Simulation summary

Ag3Al4(11-20) slab in R3m, 4.4 Å slab; PBE; work function 4.2 eV
rutile (titanium dioxide), neutral titanium vacancy defect, 24-atom supercell; PBEsol; mean outward shift of the defect site's first shell of neighbours 0.164 Å; largest shift of a host atom 0.444 Å
B2 NiMn in Pm-3m; PBEsol; density of states within about 0.2 eV of the Fermi level 0.764 states/eV per atom; mean Fermi velocity 3.552 10⁵ m/s; spin polarisation near the Fermi level -59.32 %; largest spin moment on one atom 3.433 μB
AlIn2O6Sc in R3; PBEsol; density 5.876 g/cm³; mean distance to the nearest neighbour 1.985 Å; lattice constant a 5.275 Å; lattice constant c 13.99 Å; mean distance from In to its 6 nearest neighbours 2.200 Å
2H-copper indium oxide in P63/mmc; PBEsol; volume 14 Å³ per atom [measured: CuInO2 (R-3m): volume 13.60 Å³/atom (diffraction)]
Fe2O9Se3 in P63/m; rSCAN (remark: not the ground state); calculated widest gap near the Fermi level 1.251 eV; calculated gap between filled and empty levels 1.251 eV
MgO6SiSnZn in R3; RPBE; hole mass (harmonic mean over directions) 3.175 m_e
AlCu3In2O6(100) slab in C2/m, 10.1 Å slab; r2SCAN+rVV10; ionization potential 5.0 eV